CdHgSSe (space group R3m), +0.8% [0001] uniaxial strain; LAK; average volume per atom 29.1 Å^3/atom
ordered Mg0.5Zn0.5O (space group Cm), +4.5% [010] uniaxial strain; PET-MAD-S 1.6 (machine-learned potential); average volume per atom 11.9 Å^3/atom
wurtzite aluminium antimonide (space group P6_3mc), (0001) plane strained biaxially by -0.75%; DFT (PBEsol) (remark: doubtful); static dielectric constant ε_0 12.9 [measured: unstrained AlSb (zincblende, F-43m): static permittivity 11]
Sr2ZrTiO6 (space group P4/mmm); DFT (PBE); formation enthalpy -3.20 eV/atom
HgZn3Se2Te2 (space group P3m1); PBEsol+D3(BJ); lowest Γ-point phonon frequency excluding acoustic modes (imaginary reported as negative) 11.03 1/cm
ScTaP2Cl2 (space group P2/m), at 4 gigapascals; PBE+D3(BJ); calculated density 5.526 g/cm3; mean distance to the closest neighbouring atom 2.382 Å; average distance from the P site to its 6 nearest neighbors 2.755 Å
InGa2AlSe6 (space group R3); DFT (LDA); calculated density 5.821 g/cm3; mean distance to the closest neighbouring atom 2.521 Å; a-axis length 6.516 Å; length of lattice vector c 17.57 Å; average distance from the Se site to the atoms in its nearest-neighbour shell 2.581 Å
MgZnSe2 (space group R-3m), +1% uniaxial strain along [0001]; DFT (PBE); lowest Γ-point phonon frequency excluding acoustic modes (imaginary reported as negative) 36.54 1/cm
TaMoS4 (space group Cm), (100) plane strained biaxially by +1.5%; PBE+D3(BJ); electronic density of states near the Fermi level (within about 0.2 eV) 0.433 states/eV per atom; strain energy E_s 6.230 meV atom⁻¹; ⟨σ_∥⟩ (tension positive) 3.771 GPa
HfNbO4 (space group Pmmn); DFT (PBE) (remark: doubtful); electronic density of states near the Fermi level (within about 0.4 eV) 0.514 states/eV per atom
MoSSe, isolated sheet; MACE-MPA-0 (machine-learned potential); formation enthalpy -0.77 eV/atom
Zr2NO (space group R-3m), at 10 gigapascals; revTPSS; electronic density of states near the Fermi level (within about 0.2 eV) 0.370 states/eV per atom; average Fermi velocity 7.782 10⁵ m/s
CdZnH2F2 (space group Cmmm), at 15 gigapascals; DFT (PBEsol); a-axis length 5.591 Å; cell length b 7.204 Å; length of lattice vector c 2.946 Å; calculated density 6.096 g/cm3; mean distance to the closest neighbouring atom 1.815 Å; shortest bond length from F to its first coordination sphere 1.905 Å
ScCd4 (space group I4/m); PW91; density of states at the Fermi level 0.521 states/eV per atom
ordered Sn0.1Si0.4Ge0.5 (space group I-4m2); GFN1-xTB (tight binding) (remark: without LO-TO splitting); highest Γ-point phonon frequency 345 1/cm
Ce2TeS (space group P4/mmm); PET-OMat-S (machine-learned potential); lowest Γ-point phonon frequency excluding acoustic modes (imaginary reported as negative) 55.99 1/cm
OsTeSe (space group Pmn2_1); DFT (LDA); computed band-gap energy 0.52 eV
TiTaO4 (space group P-4m2); DFT (PBE) (remark: without LO-TO splitting); highest Γ-point phonon frequency 674 1/cm
V2S2SeTe (space group P3m1); DFT (LDA); net spin moment 0.11 Bohr magnetons per atom
ZrSi3O8 (space group P2/m); DFT (r2SCAN); B_0 280 GPa
PdNiGe2 (space group P21/c), +1.5% biaxial strain in the (001) plane; DFT (PBE); average volume per atom 15.4 Å^3/atom
BiSb3Se3Te3, isolated sheet, ΔL/L_0 = +3% along the in-plane direction orthogonal to a shortest lattice vector, other dimensions clamped; HSE06@PBE (remark: doubtful); VBM depth below vacuum 5.72 eV
TaNb2VO10 (space group Pm), +1.2% [010] uniaxial strain; PET-OMat-S+D3(BJ) (machine-learned potential); average volume per atom 13.9 Å^3/atom
NbMo2CN2 (space group P-6m2), -0.5% biaxial strain in the (11-20) plane; PET-OMat-S (machine-learned potential); average volume per atom 10.5 Å^3/atom
hexagonal barium vanadium trisulfide; DFT (LDA); electronic density of states near the Fermi level (within about 0.2 eV) 0.697 states/eV per atom; spin polarisation near the Fermi level 80.82 %; maximum atom-resolved spin moment 0.766 μ_B
Li2Fe3TeO8 (space group P6_3mc), (0001) plane strained biaxially by +4.5%; DFT (PBEsol); net spin moment 0.99 Bohr magnetons per atom
Ga2AlN3 (space group Cm), (100) plane strained biaxially by -1.5%; DFT (PBE); computed band-gap energy 2.45 eV [measured: Ga2AlN3 (alloy, P63mc): band gap 4.09 eV (film, photoluminescence peak)]
nickel(II) selenide (space group P4_2/mmc), -1.5% [001] uniaxial strain; DFT (PBEsol) (remark: doubtful: the average over energy may be far from the value at the Fermi level itself, and can even change the other way); electronic density of states near the Fermi level (within about 0.2 eV) 0.408 states/eV per atom
Cs2SnBr2I4 (space group Imm2); LAK; computed smallest direct gap 0.916 eV [measured: Cs2SnBr2I4 (alloy, Fm-3m): band gap 1.4 eV (film, from diffuse reflectance spectra)]
PbCdS2O6 (space group Pm); DFT (PBEsol); computed band-gap energy 2.52 eV
Heusler LiAg2In; PET-MAD-S 1.6 (machine-learned potential); average volume per atom 17.9 Å^3/atom [measured: volume 17.72 Å³/atom (diffraction)]
BaSnN3 (space group Pm-3m), at 6 gigapascals; DFT (LDA); average volume per atom 14.1 Å^3/atom